In the lab, Gd2C (R-3m) shows a saturation moment per atom of 5.2 μB (anti-CdCl2-type layered rhombohedral, single crystal, 2 K, vibrating sample magnetometry).
Task: estimate the r²SCAN result for rhombohedral Gd2C (digadolinium carbide) (space group R-3m, #166).
Answer: largest atomic moment 7.09 μB, magnetisation 2.56 T, size of the spin polarisation at Fermi level 2 % and lead of parallel spins over the best other order 30 meV per magnetic atom

Q: What does GGA-PBE give for tetragonal Cr3CoPt4 (space group P4/mmm, #123)?
A: The volume is 14.0 Å³/atom.

Task: estimate the r²SCAN result for LiMgN (space group Pnma).
Answer: net magnetic moment 0.00 μB/atom

Task: estimate the HSE result for monoclinic LiGdW2O8 (lithium gadolinium double tungstate) (space group P2/c, #13).
Answer: net magnetic moment 0.00 μB/atom